Q: What does RPA@r2SCAN give for SnCuNi$_2$ (space group P4/mmm, no. 123)?
A: The ΔH$_f$ is -0.15 eV atom⁻¹.

Task: estimate the r2SCAN meta-GGA result for Zr$_3$HfO$_8$ (space group P$\bar{4}$m2, no. 115).
Answer: computed energy band gap 4.68 eV

Task: estimate the DFT (PBEsol) result for BiSn$_2$AsSe$_5$ (space group Cmc2$_1$, no. 36).
Answer: ΔH$_f$ -0.24 eV atom⁻¹

In experiments on BaNiO2 (Cmcm), a = 5.73, b = 9.2, c = 4.73 Å (diffraction, on the paper's own axes).
Q: What does HSE06 hybrid DFT give for BaNiO2 (space group Cmcm) (+0.8% biaxial strain in the (100) plane)?
A: The lattice parameter a is 5.731 Å, the unit-cell edge length b is 9.213 Å, the c is 4.826 Å, the density ρ is 5.945 g/cm3, the average nearest-neighbor distance is 2.079 Å and the shortest Ni–neighbor distance in the first coordination shell is 1.880 Å.

Q: What does TM give for AlCsAsH (space group P3m1, no. 156) (biaxial ε$_∥$ = +1.6%, (0001) plane)?
A: The computed direct band gap is 1.948 eV.

Task: estimate the HSE06 hybrid DFT result for Zn$_2$PbK$_2$S$_4$ (space group C2/m, no. 12).
Answer: mean bond length between the K site and its 14 nearest neighbours 3.628 Å

Task: estimate the r2SCAN+SOC result for Hf$_6$CN$_2$ (space group P$\bar{3}$1m, no. 162) (biaxial ε$_∥$ = -1%, (10$\bar{1}$0) plane).
Answer: cell volume per atom 15.5 Å3/atom

Q: What does r2SCAN meta-GGA give for Mn$_2$Gd$_2$O$_7$ (space group C2/m, no. 12) (at the lattice parameters of Gd$_2$Ti$_2$O$_7$)?
A: The density of states within about 0.4 eV of the Fermi energy is 0.232 states/eV per atom, the electron spin polarization in an energy window around E$_F$ is 100 % and the largest atomic spin magnetic moment is 6.776 μ_B.

Task: estimate the DFT (PBEsol) result for NiFe$_3$Cu$_4$ (space group P$\bar{4}$m2, no. 115).
Answer: density ρ 8.920 g/cm3, average nearest-neighbor distance 2.501 Å, lattice parameter a 3.569 Å, c 7.022 Å and mean bond length between the Cu site and its 12 nearest neighbours 2.510 Å

Task: estimate the OFR2 result for Ni$_4$CoRu$_3$ (space group P4/mmm, no. 123).
Answer: magnetic moment 0.36 Bohr magnetons per atom

Q: What does DFT-LDA give for VTaGe (space group P$\bar{6}$2m, no. 189)?
A: The magnetic moment is 0.23 Bohr magnetons per atom.

Task: estimate the PET-OMAD-S (machine-learned potential) result for In4PBi2Sb (space group I-4).
Answer: ΔH$_f$ -0.02 eV atom⁻¹

Q: What does DFT-LDA give for HfVS3Te (space group P3m1) (+1.5% biaxial strain in the (0001) plane)?
A: The magnetic moment is 0.19 Bohr magnetons per atom.

Q: What does DFT (PBEsol) give for ZnBa$_3$Se$_4$ (space group R$\bar{3}$c, no. 167)?
A: The lowest optical phonon frequency at Γ (imaginary shown as negative) is 53.24 cm^-1.

Task: estimate the DFT (PBEsol) result for Co$_3$AlRu$_3$ (space group R3m, no. 160) ([0001] axis strained uniaxially by -3.6%) (remark: not the ground state).
Answer: lattice parameter a 2.657 Å, c 41.41 Å, density ρ 9.979 g/cm3, average nearest-neighbor distance 2.469 Å, shortest Al–neighbor distance in the first coordination shell 2.555 Å and maximum first-shell bond length around aluminum 2.657 Å

Q: What does LAK give for Hg$_2$CdMgS$_4$ (space group P4mm, no. 99)?
A: The density of states within about 0.2 eV of the Fermi energy is 0.142 states/eV per atom.